Calculations on the P_O defect (next to 2 Mg and 4 Zn) in ordered Mg0.25Zn0.75O (space group Pm-3m) (substituted fraction x = 1/16) with PBE (remark: doubtful: the moment doesn't fit the electron count, so bands are partly filled on this k-mesh) yield a calculated widest gap near the Fermi level of 0.549 eV and a calculated gap between filled and empty levels of 0.000 eV. Experimentally, Mg0.25Zn0.75O (alloy, P63mc) has a band gap of 3.83 eV (film, optical absorption).

With PBEsol, we obtain for a (100)-oriented surface of YSc2InN4 (space group I4/mmm) (d_slab = 9.3 Å) an electron affinity of 2.82 eV.

With WC+SOC, we obtain for a nanosheet of MgCd2Cl6 (space group P-31m) (layer count 3) a mean electron mass of 0.40 electron masses.

With PBEsol, we obtain for the Cr_Mo defect in ordered W0.5Mo0.5O3 (space group P4mm) (substituted fraction x = 1/4) a substitution energy of 2.39 eV.

With HSEsol, we obtain for Cs2PbSnI5Cl (space group Pmmm) a calculated band gap of 1.53 eV.

With PBE, we obtain for a (100)-oriented surface of D023-ZrGa3 (d_slab = 6.0 Å) a work function of 4.03 eV.

With optB88-vdW, we obtain for ordered Hf0.5Zr0.5Br1.5Cl2.5 (space group P1) a volume of 29.1 Å³ per atom.

Calculations on a (010)-oriented surface of NiCuAl (space group Cm) (d_slab = 8.2 Å) with PBE yield a mean distance to the nearest neighbour of 2.426 Å, a distance between the film's outermost nuclei of 6.907 Å and a shortest distance between two atoms of 2.384 Å.